DFT results

crystal	symmetry	system	functional	remark	result	experiment
WO2 (tungsten(IV) oxide)	Fm-3m, #225	-	MS-B86bl	-	mean atomic volume 10 Å3/atom	WO2 (P21/c): volume 11.09 Å³/atom (diffraction)
Li2ThBr2I4	C2/m, #12	-	r²SCAN	-	frequency of the lowest Γ-point optical mode (negative values denote imaginary frequencies) 16.28 cm^-1; average ε∞ 3.232; n_avg (long-wavelength limit, mean over directions) 1.798	-
InVO4 (indium orthovanadate)	F-43m, #216	-	GGA-PBEsol	-	formation energy -2.0 eV atom⁻¹	-
ordered Zr0.75Ti0.25AuAl	C2/m, #12	-	EAM (force field)	doubtful: it relaxed to a cell whose proportions differ from the given one's by over 8%	B0 107 GPa	-
La2Fe2Al2C	C2/m, #12	biaxially strained by +0.8% in the (001) plane	GGA-PBEsol	-	mean atomic volume 18 Å3/atom	-
L10 NiPd	P4/mmm	-	PET-OMat-S (machine-learned potential)	-	mean atomic volume 13 Å3/atom	-
Zr2Mg3Ge	Pmm2, #25	-	HSE12s	-	mean atomic volume 20 Å3/atom	-
CdMn2TiO6	R3	on the lattice of CdMn2SnO6	HSE	-	largest local spin magnetic moment μ_spin 4.393 Bohr magnetons	-
Ag2PbBr4	C2/m, #12	biaxially strained by +0.75% in the (010) plane	MACE-MPA-0 (machine-learned potential)	without LO-TO splitting	highest Γ-point phonon frequency 152 cm^-1	-
SrCaHgF6	Imm2, #44	-	GGA-PBEsol	without LO-TO splitting	highest Γ-point phonon frequency 354 cm^-1	-
Au5Cu	P-3m1, #164	-	optPBE-vdW	-	electronic density of states near the Fermi level (within about 0.2 eV) 0.297 states/eV per atom	-
NbS2 (niobium disulphide)	C2/m, #12	-	DFT-LDA	-	mean atomic volume 18 Å3/atom	-
Mg2Si (dimagnesium silicide)	Fm-3m, #225	+2.4% axial strain along [001] at fixed cross-section	HSE	-	frequency of the lowest Γ-point optical mode (negative values denote imaginary frequencies) 241.7 cm^-1	-
Pd7Li	Fm-3m, #225	in the Pd7Ni lattice	GGA-PBEsol	-	frequency of the lowest Γ-point optical mode (negative values denote imaginary frequencies) 99.21 cm^-1	-
V2Se	P4/nmm, #129	-	DFT-LDA	-	frequency of the lowest Γ-point optical mode (negative values denote imaginary frequencies) 43.28 cm^-1	-
YCo2SiAs	I4mm, #107	-	r²SCAN	-	electronic density of states near the Fermi level (within about 0.2 eV) 0.434 states/eV per atom; degree of spin polarisation around EF 7.93 %; largest local spin magnetic moment μ_spin 0.802 Bohr magnetons	-